DFT results

ZnCu<sub>2</sub>Mg<sub>3</sub>Si<sub>2</sub> (space group P3m1, trigonal) | PET-OMat-S (machine-learned potential) | C<sub>44</sub> 23.64 GPa | isotropic Poisson ratio (VRH) 0.327 | isotropic aggregate V<sub>P</sub> 4.845 km s⁻¹ | polycrystalline shear wave velocity 2.456 km s⁻¹ | Θ<sub>D</sub> (elastic) 321.7 K
Sn<sub>6</sub>SSe<sub>4</sub>Te (space group P3m1, trigonal) | GGA-PBEsol | C<sub>44</sub> 50.12 GPa | isotropic Poisson ratio (VRH) 0.261 | isotropic aggregate V<sub>P</sub> 3.950 km s⁻¹ | polycrystalline shear wave velocity 2.245 km s⁻¹ | Θ<sub>D</sub> (elastic) 249.1 K
Ni<sub>5</sub>Cr (space group P-62m, hexagonal) | MEAM (force field) | C<sub>44</sub> 62.82 GPa | isotropic Poisson ratio (VRH) 0.311 | isotropic aggregate V<sub>P</sub> 5.821 km s⁻¹ | polycrystalline shear wave velocity 3.050 km s⁻¹ | Θ<sub>D</sub> (elastic) 455.8 K
Li<sub>4</sub>Ge<sub>4</sub>As<sub>3</sub>P (space group R3m, rhombohedral) | PET-OMat-S (machine-learned potential) | C<sub>44</sub> 16.68 GPa | Γ-point frequency of the computational cell's topmost phonon branch 309.7 cm^-1 | isotropic Poisson ratio (VRH) 0.221 | isotropic aggregate V<sub>P</sub> 3.991 km s⁻¹ | polycrystalline shear wave velocity 2.388 km s⁻¹ | Θ<sub>D</sub> (elastic) 289.9 K
ZnNiSr<sub>2</sub>N (space group P4/mmm, tetragonal) | MACE-MPA-0 (machine-learned potential) | C<sub>44</sub> 22.22 GPa | isotropic Poisson ratio (VRH) 0.276 | isotropic aggregate V<sub>P</sub> 4.094 km s⁻¹ | polycrystalline shear wave velocity 2.279 km s⁻¹ | Θ<sub>D</sub> (elastic) 271.3 K
PtCoSi (space group F-43m, cubic) | GGA-PBEsol | C<sub>44</sub> 60.58 GPa | isotropic Poisson ratio (VRH) 0.342 | isotropic aggregate V<sub>P</sub> 5.316 km s⁻¹ | polycrystalline shear wave velocity 2.608 km s⁻¹ | Θ<sub>D</sub> (elastic) 366.3 K
tellurium (Te) (space group P3<sub>1</sub>21, trigonal), at 2 GPa | GGA-PBEsol | C<sub>44</sub> 58.37 GPa | isotropic Poisson ratio (VRH) 0.257 | isotropic aggregate V<sub>P</sub> 3.597 km s⁻¹ | polycrystalline shear wave velocity 2.058 km s⁻¹ | Θ<sub>D</sub> (elastic) 217.9 K; vs experiment: Te (P3121) at ambient pressure: Debye temperature 152 K (compiled low-temperature limit); Te (P3221) at ambient pressure: transverse speed of sound 1.41 km/s (polycrystal, 98% dense, ultrasonic pulse-echo); Te (hexagonal, P3121) at ambient pressure: Poisson's ratio 0.33, longitudinal speed of sound 2610 m/s (293 K); Te (trigonal, P3121) at ambient pressure: C44 31.2 GPa (single crystal, constant electric field)
Hf<sub>3</sub>Ti<sub>2</sub>CN<sub>4</sub> (space group P-6m2, hexagonal) | PET-OMat-S (machine-learned potential) | C<sub>44</sub> 34.58 GPa | isotropic Poisson ratio (VRH) 0.323
Ni<sub>7</sub>Mn (space group Fm-3m, cubic) | GGA-PBEsol | C<sub>44</sub> 149.4 GPa | largest local magnetic moment (spin contribution) 3.162 μ_B | isotropic Poisson ratio (VRH) 0.286 | isotropic aggregate V<sub>P</sub> 6.275 km s⁻¹ | polycrystalline shear wave velocity 3.434 km s⁻¹ | Θ<sub>D</sub> (elastic) 518.7 K
Sc2Zr3Zn2 (space group R3m) | GGA-PBEsol | C<sub>44</sub> 34.16 GPa | isotropic Poisson ratio (VRH) 0.298 | isotropic aggregate V<sub>P</sub> 4.947 km s⁻¹ | polycrystalline shear wave velocity 2.655 km s⁻¹ | Θ<sub>D</sub> (elastic) 325.1 K
Pb7S3Se4 (space group R3m) | PET-OMAD-S (machine-learned potential) | C<sub>44</sub> 43.56 GPa | isotropic Poisson ratio (VRH) 0.296 | isotropic aggregate V<sub>P</sub> 3.169 km s⁻¹ | polycrystalline shear wave velocity 1.706 km s⁻¹ | Θ<sub>D</sub> (elastic) 188.4 K
Co<sub>5</sub>MnSb (space group P4/mmm, tetragonal) | r²SCAN (remark: doubtful: it relaxed to a cell whose proportions differ from the given one's by over 8%) | C<sub>44</sub> 59.90 GPa | largest local magnetic moment (spin contribution) 3.451 μ_B
TaAu<sub>3</sub>SSe<sub>3</sub> (space group R3m, rhombohedral) | PET-MAD-S 1.6+D3(BJ) (machine-learned potential) | C<sub>44</sub> 32.49 GPa | isotropic Poisson ratio (VRH) 0.317 | isotropic aggregate V<sub>P</sub> 2.929 km s⁻¹ | polycrystalline shear wave velocity 1.515 km s⁻¹ | Θ<sub>D</sub> (elastic) 170.5 K
Pd<sub>2</sub>Mg<sub>3</sub>Sr (space group P6/mmm, hexagonal) | PET-OMat-S (machine-learned potential) | C<sub>44</sub> 32.41 GPa | isotropic Poisson ratio (VRH) 0.286 | isotropic aggregate V<sub>P</sub> 4.294 km s⁻¹ | polycrystalline shear wave velocity 2.352 km s⁻¹ | Θ<sub>D</sub> (elastic) 276.8 K
Zn<sub>5</sub>MgSr (space group I-4m2, tetragonal) | PET-MAD-S 1.6 (machine-learned potential) | C<sub>44</sub> 18.82 GPa | isotropic Poisson ratio (VRH) 0.279 | isotropic aggregate V<sub>P</sub> 4.034 km s⁻¹ | polycrystalline shear wave velocity 2.234 km s⁻¹ | Θ<sub>D</sub> (elastic) 280.3 K
Ba4AsTe2I (space group I4/mmm) | PET-OMAD-S (machine-learned potential) | C<sub>44</sub> 9.00 GPa | isotropic Poisson ratio (VRH) 0.274 | isotropic aggregate V<sub>P</sub> 3.067 km s⁻¹ | polycrystalline shear wave velocity 1.710 km s⁻¹ | Θ<sub>D</sub> (elastic) 164.4 K